First-principles data

Formula	Symmetry	System	observed	Functional	Theoretical minimum direct band gap [eV]
tetragonal LaYSc₂O₆	P4/mmm, no. 123	-	-	DFT (PBEsol)	2.503
monoclinic ordered MgGe₀.₅Si₀.₅N₂	Pc, no. 7	-	-	HSE06@PBE	5.032
tetragonal GeSc₂Se₂Te₂	I-4m2, no. 119	+2.25% [100] uniaxial strain, lateral dimensions fixed	-	r2SCAN meta-GGA	0.667
monoclinic Rb₂PNO₆	Pm, no. 6	in the K₂PNO₆ lattice	-	DFT (PBEsol)	3.149
monoclinic HfPtS₂Se₂	Pm, no. 6	+3% shear, axes [010] and [100]	-	HSE06@PBE	1.394
tetragonal HfSnO₄	P-4m2, no. 115	-	-	revPBE	1.957
SrPbSn2O6	P4/mmm	-	-	HSE06 hybrid DFT	4.056
orthorhombic Hg₂MgSTe₂	Imm2, no. 44	+2% [100] uniaxial strain, lateral dimensions fixed	-	mBJ	0.762
trigonal ordered In₀.₅Ga₀.₂₅Al₀.₂₅P	P3m1, no. 156	-	-	HSE06 hybrid DFT	1.474
6H-silicon carbide	P6₃mc, no. 186	initial space group P63mc	SiC (cubic, F-43m): smallest direct gap 6.0 eV (300 K)	DFT (PBEsol)	3.028
rhombohedral GaAlO₃	R3c, no. 161	-	GaAlO3 (alloy, R-3c): band gap 6.45 eV (film, XPS energy-loss onset)	rev-vdW-DF2	3.624
tetragonal ordered AlP₀.₂₅Sb₀.₇₅	P-4m2, no. 115	+3% shear, axes [001] and [110]	-	GW (G₀W₀@PBE)	1.296
trigonal LaYO₃ (lanthanum yttrium oxide)	P3m1, no. 156	-	-	PBEsol0	6.689
tetragonal ordered In₀.₂₅Ga₀.₂₅Al₀.₅Sb	P-4m2, no. 115	under uniaxial strain of +1% in the [110] direction	-	PBE+D3(BJ)	0.261
BaPbSn₂F₈	-	two-dimensional (2D) nanosheet, +3% in-plane biaxial strain	-	GLLB-SC	7.240
Na6CdBr8	Fm-3m	on the lattice of Na6CdCl8	-	PBE+D3	3.321
tetragonal Ba₂ZrSnO₆	P4/mmm, no. 123	under uniaxial strain of +0.5% in the [100] direction	unstrained BaZr0.5Sn0.5O3 (alloy, Pm-3m): band gap 4.2 eV (UV-vis diffuse reflectance at room temperature)	DFT (PBEsol)	2.595
rhombohedral ScIn₂GaO₆	R3, no. 146	-2.4% [11-20] uniaxial strain, lateral dimensions fixed	-	HSE06 hybrid DFT	4.585
rhombohedral ordered In₀.₂₅Ga₀.₂₅Al₀.₅P	R3m, no. 160	(0001) plane strained biaxially by -2%	-	DFT (PBE)	1.350
orthorhombic BaPbTi₂O₆	Pmm2, no. 25	(100) plane strained biaxially by +3%, remaining dimensions unchanged	-	HSE06 hybrid DFT	4.046
rhombohedral Y₃Sc₂Al₂N₇	R3m, no. 160	(0001) plane strained biaxially by -1%	-	BLYP	0.950
rhombohedral ordered Ge₂.₅Si₀.₅N₄	R-3m, no. 166	(0001) plane strained biaxially by -1.5%	-	HSE06@PBE	3.293
SnPt₃S₂Se₆	-	two-dimensional (2D) nanosheet, uniaxial ε = +1.6% along the shortest lattice translation	-	RPBE	1.295
hexagonal cadmium selenide	-	-	band gap 1.7 eV (hexagonal)	WC	0.515
stishovite (SiO2)	P42/mnm	-	optical gap 8.75 eV (single crystal, 290 K, optical absorption threshold)	HSE06@PBE	7.160
2H-tungsten diselenide	P6₃/mmc, no. 194	-	smallest direct gap 1.73 eV (2H)	B3PW91	2.437
rhombohedral ScY₂AlO₆	R3, no. 146	in the ScIn₂AlO₆ lattice	-	r2SCAN meta-GGA	5.404
trigonal ordered Hf₀.₅Zr₀.₅S₂	P-3m1, no. 164	under uniaxial strain of -3% in the [1-100] direction	-	HSE06@PBE	2.454
tetragonal HfSnSiGeO₈	I-4m2, no. 119	-	-	HSE06@PBE	4.778
wurtzite gallium nitride	P6₃mc, no. 186	(11-20) plane strained biaxially by +1.5%	unstrained GaN (wurtzite, P63mc): band gap 3.4 eV (at Γ)	GW (G₀W₀@PBE)	2.821
B1 potassium chloride	-	at 4 GPa	KCl (Fm-3m) at ambient pressure: band gap 8.5 eV	r2SCAN meta-GGA	6.398
trigonal ordered Hg₀.₅Zn₀.₅S₀.₅Te₀.₅	P3m1, no. 156	-	-	PBE0	1.229